Task: estimate the MACE-MPA-0 (machine-learned potential) result for CoPt$_2$TiSi$_4$ [Pm] (remark: without LO-TO splitting).
Answer: ω$_{max}$(Γ) 392 cm^-1

Task: estimate the GGA-PBEsol result for a sheet of WSeTe.
Answer: lattice parameter a 3.392 Å, cell parameter along the b axis 5.859 Å, average distance from each atom to its closest neighbor 2.587 Å, out-of-plane distance between the outermost atoms 3.678 Å, shortest Se–X distance (X in the first shell) 2.521 Å and longest Se–neighbour distance in the first coordination sphere 2.538 Å

Q: What does PET-MAD-S 1.6 (machine-learned potential) give for In2CTe [R3m] (-1% biaxial strain in the (0001) plane)?
A: The volume per atom is 24.4 Å3/atom.

Q: What does PET-MAD-S 1.6 (machine-learned potential) give for AuScSi [P$\bar{6}$m2] ((0001) plane strained biaxially by -0.5%)?
A: The volume per atom is 17.6 Å3/atom.
Experiment gives unstrained AuScSi (P-6m2) a volume of 17.42 Å³/atom (diffraction).

Task: estimate the DFT-LDA result for RuO$_4$ [C2/c] ((100) plane strained biaxially by -0.75%).
Answer: CBM effective mass 2.47 m_0

Task: estimate the DFT-LDA result for fluorite-type SnO$_2$ [Fm$\bar{3}$m].
Answer: mass per unit volume 7.777 g cm⁻³, average distance from each atom to its closest neighbor 2.186 Å, lattice parameter a 5.049 Å and average distance from the Sn site to its 8 nearest neighbors 2.186 Å
Experiment gives SnO2 (P42/mnm) a density of 7 g/cm³ (288 to 298 K).

Task: estimate the GGA-PBEsol result for Sc$_3$GaO$_6$ [Cm] (remark: doubtful: it includes the strain energy of another functional's geometry).
Answer: heat of formation -3.11 eV atom⁻¹

Task: estimate the EAM (force field) result for Au3Cu2Ag3 [P-4m2] (-3% biaxial strain in the (001) plane).
Answer: volume per atom 15.5 Å3/atom

Task: estimate the MACE-MPA-0+D3(BJ) (machine-learned potential) result for Y$_3$Si$_6$N$_{11}$ [P4bm] ([001] axis strained uniaxially by -2%).
Answer: volume per atom 11.6 Å3/atom

Task: estimate the GW (G0W0 from PBE) result for TiSi$_3$C$_4$ [P3m1] ([11$\bar{2}$0] axis strained uniaxially by -4.5%).
Answer: theoretical band gap E$_g$ 1.58 eV

Q: What does WC give for RuCu$_2$Ni [P4/mmm] (remark: doubtful)?
A: The Fermi-surface average of v$_F$ is 2.217 10⁵ m/s.

Task: estimate the GGA-PBEsol result for Li4Rh2CdPb [R3m].
Answer: volume per atom 15.5 Å3/atom

Task: estimate the MACE-MPA-0 (machine-learned potential) result for intermetallic Mo₉PtNiCu [P4mm].
Answer: elastic stiffness c44 86.15 GPa, ν (Hill average) 0.391, v$_L$ (polycrystal) 5.478 km s⁻¹, polycrystalline transverse sound velocity 2.315 km s⁻¹ and Θ$_D$ (elastic) 316.5 K

Q: What does GGA-PBEsol give for Ca3Zn2O5 [R-3m]?
A: The heat of formation is -2.33 eV atom⁻¹.

Q: What does GGA-PBEsol give for InKSe$_2$ [I$\bar{4}$2d]?
A: The volume per atom is 31.7 Å3/atom.
Experiment gives InKSe2 (C2/c) a volume of 31.17 Å³/atom (diffraction).

Q: What does DFT-LDA give for ordered SnW$_{0.5}$Mo$_{0.5}$S$_4$ [Pmm2] ((100) plane strained biaxially by -4.5%)?
A: The average DOS within approximately ±0.4 eV of the Fermi level is 0.357 states/eV per atom.

Q: What does non-SCC DFTB (tight binding) give for rock-salt SiC [Fm$\bar{3}$m]?
A: The Θ$_D$ (elastic) is 1356 K.
Experiment gives SiC (3C, F-43m) a Debye temperature of 1200 K (quoted as acoustic-phonon Debye temperature, approximate).

Q: What does MACE-MPA-0 (machine-learned potential) give for cubic BaPbO3 [Pm-3m]?
A: The volume per atom is 16.5 Å3/atom.
Experiment gives BaPbO3 (C2/m) a volume of 15.47 Å³/atom (diffraction).

Q: What does PBE+U give for CrFe$_2$Pb$_3$O$_8$ [P2$_1$]?
A: The lattice parameter a is 5.713 Å, the cell parameter along the b axis is 5.692 Å, the unit-cell parameter c is 11.85 Å and the β angle of the conventional unit cell is 90.30 degrees.

Q: What does GGA-PBE give for osbornite (TiN) (under an applied pressure of 3 GPa)?
A: The average DOS within approximately ±0.2 eV of the Fermi level is 0.418 states/eV per atom and the Fermi-surface average of v$_F$ is 7.111 10⁵ m/s.

Task: estimate the r²SCAN result for MnSe [Fm$\bar{3}$m] (constrained to the MnS lattice).
Answer: average DOS within approximately ±0.2 eV of the Fermi level 0.363 states/eV per atom, Fermi-surface average of v$_F$ 6.934 10⁵ m/s, spin polarization ratio near the Fermi energy 4.31 % and highest spin moment of any atom 4.143 μ_B

Task: estimate the GGA-PBE result for Li2ZnOSe [P4/mmm] (-1.2% uniaxial strain along [100]).
Answer: min. optical phonon freq. at Γ (imag. as negative) -30.36 cm^-1

Q: What does GGA-PBE give for cubic TiBaO$_3$ [Pm$\bar{3}$m]?
A: The modulus of rigidity (Hill average) is 106.4 GPa, the modulus of elasticity (Hill average) is 262.2 GPa, the elastic stiffness c11 is 282.6 GPa, the elastic stiffness c12 is 103.4 GPa and the elastic stiffness c44 is 119.3 GPa.
When it is measured, the Young's modulus is 120 GPa (cubic, ceramic, above Tc), the C11 is 214 GPa (cubic), the C12 is 140 GPa (cubic) and the C44 is 108 GPa (cubic, single crystal, paraelectric phase). When TiBaO3 (P4mm) is measured, the shear modulus is 38 GPa (ceramic, 298 K, about 99% dense, ultrasonic).

Q: What does MACE-MPA-0 (machine-learned potential) give for Ge3Si2C3 [Pm]?
A: The volume per atom is 13.9 Å3/atom.